We ran r2SCAN on ZnAg2Au (I4/mmm, tetragonal) and found that its mean atomic volume is 16.5 Å3/atom.
We ran HSE12 on Cd3ZnRhSc (R3m, rhombohedral) (remark: doubtful: it includes the strain energy of another functional's geometry) and found that its mixing enthalpy with respect to F-43m ScRhZn4 and F-43m ScRhCd4 is 27.79 meV atom⁻¹.
When tetragonal GeO2 (-1.5% equibiaxial strain in (110)) is calculated with OFR2, the mean atomic volume is 9.2 Å3/atom. In the lab, unstrained GeO2 (P42/mnm) shows a volume of 9.26 Å³/atom (diffraction).
When Cd5S2Se3 (R-3m, rhombohedral) is calculated with HISS, the mean atomic volume is 21.6 Å3/atom.